Within Tersoff (force field), Si7Ge in P-43m, no. 215 is found to have a shear modulus (VRH average) of 53.00 GPa, a polycrystalline Young's modulus (Hill) of 134.0 GPa, a mixing enthalpy (reference states: Ge and Si, both in space group Fd-3m) of 3.062 meV atom⁻¹, a Poisson's ratio (Hill) of 0.264, a calculated Vickers hardness (empirical relation) of 8.002 GPa and a vL (polycrystal) of 7.759 km/s. Selenium substituting for phosphorus (SeP) in KTiPBr2 in P-6m2, no. 187 (site fraction 1/7) was studied in DFT (PBEsol), where its electronic density of states near the Fermi level (within about 0.4 eV) equals 0.268 states/eV per atom. Within DFT (PBE), a (110)-cut slab of NaLaO2 (thickness of about 8 Å, with substitution of the outermost La by Sm) is found to have a largest local magnetic moment (spin contribution) of 4.889 μB. the (110) thortveitite-type Mn2V2O7 surface (10.2 Å slab) was studied in PBE+U (remark: doubtful: it includes the strain energy of another functional's geometry), where its surface energy σ equals 0.49 J/m^2. HfCoNiSi2 in I-4m2, no. 119 was studied in DFT (PBE), where its formation enthalpy equals -0.74 eV/atom. Within DFT (PBE), a neutral vacancy on the tungsten sublattice (VW) (4-fold site) in CdZnW2O8 in P2, no. 3 (24-atom supercell, elemental reference states) (remark: doubtful: it includes the strain energy of another functional's geometry) is found to have a formation enthalpy of 11.60 eV. Within DFT-LDA, aluminum substituting for tin (AlSn) in SnSiGe2 in R3m, no. 160 (in-plane biaxial strain of +3%, (0001) orientation (pseudocubic {111}), 1-in-7 substitution) is found to have an electronic density of states near the Fermi level (within about 0.4 eV) of 0.152 states/eV per atom. Within PW91, the (010) In3PAsSb surface in Imm2, no. 44 (8.7 Å slab) is found to have a CBM depth below vacuum of 4.03 eV. A (100)-cut slab of TaGa3 (thickness: approx. 10 Å) was studied in DFT (PBE), where its workfunction equals 4.40 eV. the (101) MoNi surface in P4/nmm, no. 129 (10.9 Å slab) was studied in r2SCAN meta-GGA, where its workfunction equals 4.84 eV. Within DFT (PBE), the (110) PdPt2Ni surface in Pmmm, no. 47 (8.9 Å slab) is found to have a net magnetization of 0.40 μB per atom. CuInSSe in R3m, no. 160 was studied in DFT (PBE), where its volume per atom equals 23.4 Å3/atom. Within RPBE, the (11-20) HfZr3 surface in P-6m2, no. 187 (9.5 Å slab) is found to have a workfunction of 2.99 eV. The (100) surface of KAg2AsO4 in I-42m (11.8 Å film) was studied in DFT (PBEsol), where its surface energy σ equals 0.29 J/m^2. Within DFT (PBEsol), a (0001)-cut slab of Co (thickness: approx. 10 Å) is found to have a net magnetization of 1.65 μB per atom. the (100) marcasite-type FeSe2 surface (7.1 Å slab) was studied in MACE-MPA-0 (machine-learned potential), where its surface energy σ equals 1.16 J/m^2. the (11-20) Cd5S3Se2 surface in R3m, no. 160 (6.3 Å slab) was studied in DFT (PBEsol), where its valence band maximum below the vacuum level equals 5.76 eV. Within HSE06@PBE, a (0001)-cut slab of CaMg2Sb2 (thickness of about 8 Å, with substitution of the outermost Mg by Cd) is found to have a calculated minimum vertical band gap of 1.436 eV. When bulk CuGaSe2 (chalcopyrite, I-42d) is measured, the band gap is 1.68 eV (300 K). Within DFT (PBE), the (110) surface of chalcopyrite CuGaSe2 in I-42d (4.0 Å film) is found to have a calculated band-gap energy of 1.80 eV. the (100) TaSiAs surface in P4/nmm, no. 129 (5.2 Å slab) was studied in DFT (PBEsol), where its workfunction equals 4.70 eV. A sheet of HfSnSe4 in C2/m (1 layer) was studied in PBE+D3(BJ), where its formation enthalpy equals -0.70 eV/atom. Si2AsP in Cm was studied in vdW-DF-cx, where its calculated band-gap energy equals 0.65 eV. GeSi2 in Imm2, no. 44 was studied in PET-OMAD-S (machine-learned potential), where its volume per atom equals 20.8 Å3/atom. Ca2PbF6 in P-3m1 was studied in SevenNet-0 (machine-learned potential), where its volume per atom equals 15.2 Å3/atom. Within r2SCAN meta-GGA, the (001) PdSi surface in P4/nmm, no. 129 (10.1 Å slab) (remark: doubtful) is found to have an electronic density of states near the Fermi level (within about 0.2 eV) of 0.215 states/eV per atom. the (001) NiCoB2 surface in P2_1/m, no. 11 (10.7 Å slab) was studied in r2SCAN meta-GGA, where its workfunction equals 4.60 eV. Within PET-MAD-S 1.6 (machine-learned potential), GaAl3PSb3 in Cm, no. 8 (remark: without LO-TO splitting) is found to have a highest phonon wavenumber at q = 0 (without LO–TO splitting) of 396 cm⁻¹. Within r2SCAN+D3(BJ), a neutral selenium-on-tin antisite defect (SeSn) in ZrSnS3Se in P3m1, no. 156 (24-atom supercell, elemental reference states) is found to have a formation enthalpy of 2.21 eV. Within HSE06@PBE, an isolated sheet of Sn3S2Se4 in C2/m, no. 12 (thickness 1 layer) is found to have a CBM depth below vacuum of 4.96 eV. In the lab, Ti (hcp, P63/mmc) shows a work function of 4.33 eV. The (110) surface of Ti in Fm-3m (14.3 Å film) was studied in DFT (PBEsol), where its workfunction equals 3.39 eV. In experiments on bulk SiO2 (P42/mnm), the optical gap is 8.75 eV (single crystal, 290 K, optical absorption threshold). the (010) SiO2 surface in Pna2_1, no. 33 (7.1 Å slab) was studied in DFT (PBE), where its calculated minimum vertical band gap equals 3.615 eV. Within RPBE, the (100) Al5PAs4 surface in Imm2, no. 44 (8.0 Å slab) is found to have a valence band maximum below the vacuum level of 5.22 eV.